DFT-PBEsol predicts that orthorhombic InGa$_{3}$PSb$_{2}$As in Pmm2 (-2% uniaxial strain along [001]) (remark: without LO-TO splitting) has a top optical phonon of 310 cm-1.
DFT (r2SCAN) predicts that rhombohedral CoPdNi$_{2}$ in R3m (+2.4% biaxial strain in the (0001) plane) has a strain normal to the (0001) plane of -1.813 %.
BLYP gives cubic CuPtAgAl in F$\bar{4}$3m an energy of formation of -0.3 eV/atom.
DD-r²SCANH predicts that tetragonal CsNaI$_{2}$ in P4/nmm has a calculated smallest direct gap of 6.181 eV.
DFT (r2SCAN) predicts that trigonal AlGaN$_{2}$ in P3m1 (4 + 4 superlattice) has a density of 4.755 g/cm³, a mean distance to the nearest neighbour of 1.910 Å, a lattice constant a of 3.145 Å, a lattice constant c of 20.34 Å, a mean distance from Al to its 4 nearest neighbours of 1.904 Å and a mean distance from Ga to its 4 nearest neighbours of 1.936 Å.
hybrid DFT (HSE06) gives 1T-titanium diselenide a density of states within about 0.2 eV of the Fermi level of 0.091 states/eV per atom.
DFT (r2SCAN) gives hexagonal Ca$_{2}$PtAuP$_{2}$ in P$\bar{6}$m2 (+1.5% biaxial strain in the (001) plane) a lattice constant a of 4.109 Å, a lattice constant c of 8.409 Å, a density of 7.120 g/cm³, a mean distance to the nearest neighbour of 2.619 Å, a shortest distance from Pt to its first shell of neighbours of 2.378 Å and a longest distance from Pt to its first shell of neighbours of 2.394 Å.
DFT-PBEsol gives orthorhombic Ag$_{2}$GeTe$_{2}$O in Cmc2$_{1}$ a volume of 25 Å³/atom.
r²SCAN+D3(BJ) predicts that As4Se4IBr3 in Cm has a density of 4.912 g/cm³, a mean distance to the nearest neighbour of 2.605 Å, a lattice constant a of 12.99 Å, a lattice constant b of 7.625 Å, a lattice constant c of 9.227 Å and a β of the conventional cell of 133.4 °.
DFT (r2SCAN) predicts that hexagonal ZrNi$_{3}$Si$_{2}$ in P6/mmm (remark: doubtful) has a volume of 13 Å³/atom.
hybrid DFT (HSE06) gives Be2Zn3Se4Te in R3m (remark: without LO-TO splitting) a top optical phonon of 544 cm-1.
PBEsol+DMFT gives MnFeInGa in Pmmm a largest lasting moment of a d shell in the paramagnet of 3.253 μB and a largest instantaneous moment of a d shell of 3.463 μB.
rVV10 gives TiSnTe4 in P3m1 a bulk modulus of 30 GPa.
HISS+SOC gives tetragonal LiSrAs in P4/nmm (on the lattice of LiSrP) a calculated band gap of 1.5 eV.
DFT (r2SCAN) gives trigonal Ni$_{2}$AgCuIn$_{2}$ in P3m1 a lowest optical phonon at the zone centre (negative if imaginary) of 79.00 cm⁻¹.
DFT (r2SCAN) predicts that trigonal SiS$_{2}$ (silicon disulfide) in P3$_{2}$21 (at 3 GPa) has a volume of 20 Å³/atom. Experimentally, SiS2 (I-42d) at ambient pressure has a volume of 21.34 Å³/atom (diffraction).